Calculated properties

SevenNet-l3i5 (machine-learned potential) gives hexagonal KPbP [P6_3mc] a volume per atom of 34.4 A^3/atom.

r²SCAN gives Cu7Al3 [C2/m] a volume per atom of 12.2 A^3/atom.

r²SCAN predicts that ZnSeF [C2] has a volume per atom of 21.0 A^3/atom.

SevenNet-l3i5 (machine-learned potential) gives ZrV2 [P63/mmc] a volume per atom of 16.7 A^3/atom. In experiments on ZrV2 (Fd-3m), the volume is 17.23 Å³/atom (diffraction).

PBEsol predicts that IrCo2AgAl4 [R-3m] has a volume per atom of 13.0 A^3/atom.

SevenNet-l3i5 (machine-learned potential) gives cubic Ni2In3Sn [Pn-3m] a volume per atom of 20.1 A^3/atom.

MACE-MPA-0 (machine-learned potential) predicts that orthorhombic Hf3TiPt6 [Amm2] has a volume per atom of 17.4 A^3/atom.

HISS gives SrRuTeO6 [P312] a volume per atom of 13.9 A^3/atom.

HSE06 predicts that tetragonal Fr3Bi [I4/mmm] has a volume per atom of 55.7 A^3/atom.

MACE-MPA-0 (machine-learned potential) predicts that VCr3Fe10 [Amm2] has a volume per atom of 11.9 A^3/atom.

PBEsol gives monoclinic InHfZr4N4 [Cm] a volume per atom of 14.3 A^3/atom.

SevenNet-0 (machine-learned potential) predicts that hexagonal Nb4AlC2P [P-6m2] has a volume per atom of 14.3 A^3/atom.

PBEsol gives triclinic Rb4GeO4 [P-1] a volume per atom of 20.9 A^3/atom. Experiment gives Rb4GeO4 (P21/c) a volume of 20.65 Å³/atom (diffraction).

OFR2 gives TiAuCu2 [Fm-3m] a volume per atom of 13.7 A^3/atom.

rVV10 gives monoclinic TeAsI [P2_1/m] a volume per atom of 33.8 A^3/atom.

SevenNet-0 (machine-learned potential) gives ZrTiO4 [Pmn21] a volume per atom of 13.3 A^3/atom.

MACE-MPA-0 (machine-learned potential) predicts that rhombohedral BaSrLa2CoTe2O12 [R3] has a volume per atom of 13.8 A^3/atom.

LDA gives isoferroplatinum (FePt3) a volume per atom of 14.0 A^3/atom. Measurements on FePt3 (Pm-3m) find a volume of 14.42 Å³/atom (diffraction).

r²SCAN gives trigonal IrPd2Te6 [P-31m] a volume per atom of 25.1 A^3/atom.

r²SCAN predicts that TiV2Si6 [C222] has a volume per atom of 13.0 A^3/atom.

r²SCAN gives rhombohedral CuMn2GeO6 [R3] a volume per atom of 9.9 A^3/atom.

PBEsol predicts that orthorhombic Cu3Ag3Al2 [Pmm2] has a volume per atom of 14.2 A^3/atom.

PBEsol predicts that monoclinic HfScZr6Sb4P4 [Cm] has a volume per atom of 20.6 A^3/atom.

r²SCAN predicts that rhombohedral HgGaSbTe [R3m] has a volume per atom of 31.9 A^3/atom.